Computed values

## Ti2TaMoNb2C6 (C2), (001) in-plane biaxial strain of -1.5%
r2SCAN meta-GGA results
cell volume per atom: 10 Å³ per atom

## NbGa (P21/m)
AM05 results
cell volume per atom: 16 Å³ per atom

## Cd2STe (P3m1)
DFT (PBEsol) results
cell volume per atom: 29 Å³ per atom

## VMnGa (I4mm), [001] axis strained uniaxially by +0.75%
r2SCAN meta-GGA results
cell volume per atom: 13 Å³ per atom

## BaSrZr2O6 (R3)
rigid-ion Morse (force field) results
cell volume per atom: 16 Å³ per atom

## CaThI2Br4 (C2)
HSE06+D3(BJ) results
cell volume per atom: 37 Å³ per atom

## Ca4BiTe2Br (I4/mmm), pressurized to 0.5 GPa
MACE-MPA-0 (machine-learned potential) results
cell volume per atom: 32 Å³ per atom

## Sr2RuH6 (Fm-3m), (001) in-plane biaxial strain of +1%
mBEEF results
cell volume per atom: 13 Å³ per atom
experiment: unstrained Sr2RuH6 (Fm-3m): volume = 12.19 Å³/atom (diffraction)

## In4Ga3Sb3As4 (R3m)
r2SCAN meta-GGA results
cell volume per atom: 29 Å³ per atom

## Ge2STe (I-42d)
PET-OMAD-S (machine-learned potential) results
cell volume per atom: 24 Å³ per atom

## FeNi2Ag (R-3m)
DFT (PBEsol) results
cell volume per atom: 12 Å³ per atom

## Ga4AlP3As2 (R3m), (10-10) in-plane biaxial strain of +1.5%
MACE-MPA-0+D3(BJ) (machine-learned potential) results
cell volume per atom: 22 Å³ per atom

## Mo2TiSi3 (Amm2)
HSE06 hybrid DFT results
cell volume per atom: 14 Å³ per atom

## PtIr2 (P-3m1)
SCAN+rVV10 results
cell volume per atom: 14 Å³ per atom

## HgZn3S4 (P-4m2)
PET-OMAD-S (machine-learned potential) results
cell volume per atom: 21 Å³ per atom

## HgCd4STe4 (R3m)
Stillinger-Weber (force field) results
cell volume per atom: 32 Å³ per atom

## Ti3N2O3 (Cmcm)
r2SCAN meta-GGA results
cell volume per atom: 11 Å³ per atom

## Nb2TaIr (P42/mmc)
PET-MAD-S 1.6 (machine-learned potential) results
cell volume per atom: 17 Å³ per atom

## SrB2PtO6 (R-3), (11-20) in-plane biaxial strain of +3%
r2SCAN meta-GGA results
cell volume per atom: 12 Å³ per atom

## Li2TlPO4 (I-42m)
r²SCAN+D3(BJ) results
cell volume per atom: 12 Å³ per atom

## Ba2LaTaO6 (R-3)
HSE06 hybrid DFT results
cell volume per atom: 16 Å³ per atom

## MgZnZrTiN4 (P2/m)
DFT-LDA results
cell volume per atom: 10 Å³ per atom

## YAl3C3 (P63/mmc)
r2SCAN meta-GGA results
cell volume per atom: 12 Å³ per atom

## CaCdLaAg (P4mm)
DFT (PBEsol) results
cell volume per atom: 26 Å³ per atom